First-principles data

LaSc2S4Br (P4/mmm, tetragonal) by DFT-r2SCAN -> formation energy from the elements -2.16 eV atom⁻¹
cubic potassium niobate, biaxial ε_∥ = +0.75%, (001) plane by GW (G₀W₀@PBEsol) -> calculated minimum direct energy gap 3.248 eV
Sn3Bi2 (Pn-3m, cubic) by MACE-MPA-0 (machine-learned potential) -> mean atomic volume 39.6 Å^3/atom
AsI3, sheet, +2% biaxial strain in its plane by DFT-r2SCAN -> ionization potential 6.59 eV
Ti2CSi (Pmc21) by optB88-vdW -> calculated band gap 0.00 eV
Ta2NbGe3 (P-3m1, trigonal) by rSCAN -> formation energy from the elements 0.00 eV atom⁻¹
HfSiC2 (P3m1, trigonal) by PET-OMat-S (machine-learned potential) -> arithmetic mean of the Voigt and Reuss shear moduli 46.37 GPa, aggregate Young's modulus Y (VRH) 127.1 GPa, C11 286.2 GPa, C12 96.62 GPa, C13 94.34 GPa, C33 333.9 GPa
manganese phosphorus trisulfide (C2/m, monoclinic), [010]–[100] shear strain: +1.8% by rev-vdW-DF2 -> net magnetization 0.00 μB/atom
Sr2AlSbO6 (Fm-3m), at 10 GPa by PET-OMAD-S (machine-learned potential) -> mean atomic volume 11.1 Å^3/atom
WPt (Pmma, orthorhombic), biaxial ε_∥ = -1%, (100) plane by EAM (force field) -> mean atomic volume 16.6 Å^3/atom
Pb3CdSe4 (C2/m), +3% biaxial strain in the (100) plane, other dimensions held by rSCAN -> effective mass of electrons 0.21 m₀
Sr2ZnMoO6 (Fm-3m, cubic), -3% biaxial strain parallel to (110), zero out-of-plane strain by DFT-PBE -> mean nearest-neighbor separation 2.080 Å, min. O–1NN distance 1.892 Å, maximum distance from O to its first-shell neighbors 2.044 Å
Hf4Mn4P7 (I4/mmm) by DFT-PBE -> net magnetization 0.27 μB/atom
LaPd2As2 (I4/mmm), -2% biaxial strain in the (001) plane by PET-OMAD-S (machine-learned potential) (remark: without LO-TO splitting) -> highest-frequency Γ mode without LO–TO splitting 229 1/cm
NiZrO3 (R-3) by rigid-ion Morse (force field) -> softest optical mode frequency at q = 0 (negative if unstable) 152.4 1/cm
magnesium metavanadate (C2/m, monoclinic) by DFT-PBE -> lattice constant a 10.11 Å, cell length b 3.470 Å, lattice parameter c 7.093 Å, crystallographic density D_x 2.983 g/cm3, mean nearest-neighbor separation 1.749 Å, cell angle beta (conventional cell) 96.32 degrees
MgAlCH (P4/mmm, tetragonal) by DFT-r2SCAN (remark: without LO-TO splitting) -> highest-frequency Γ mode without LO–TO splitting 925 1/cm
Ru3Co (Cmmm, orthorhombic) by DFT (LDA) (remark: doubtful) -> formation energy from the elements 0.53 eV atom⁻¹
SnGe3S4 (Pm, monoclinic), under uniaxial strain of +1% in the [100] direction by DFT-HSE06 (remark: doubtful) -> calculated band gap 0.44 eV; vs observed: Ge0.75Sn0.25S (Pnma): band gap = 1.4 eV (nanostructure, diffuse reflectance)
Rb2PtC2 (P-3m1, trigonal), in the Cs2PtC2 lattice by DFT-PBEsol (remark: without LO-TO splitting) -> highest-frequency Γ mode without LO–TO splitting 1775 1/cm; vs observed: unstrained Rb2PtC2 (P-3m1): highest zone-centre phonon = 1833 cm⁻¹ (powder, Raman)
CaZrO2I2 (P4mm, tetragonal), P = 1 GPa by HSE06@PBE -> calculated band gap 2.12 eV
TiTa (Cmmm, orthorhombic), under uniaxial strain of +1.5% in the [100] direction by DFT-PBEsol -> lattice constant a 3.282 Å, cell length b 4.559 Å, lattice parameter c 4.560 Å, crystallographic density D_x 11.14 g/cm3, mean nearest-neighbor separation 2.809 Å, min. Ta–1NN distance 2.809 Å
BN, sheet by PBEsol+D3(BJ) -> ionization potential 5.89 eV
BaAl2SnO6 (R32) by rigid-ion Morse (force field) -> mean atomic volume 11.1 Å^3/atom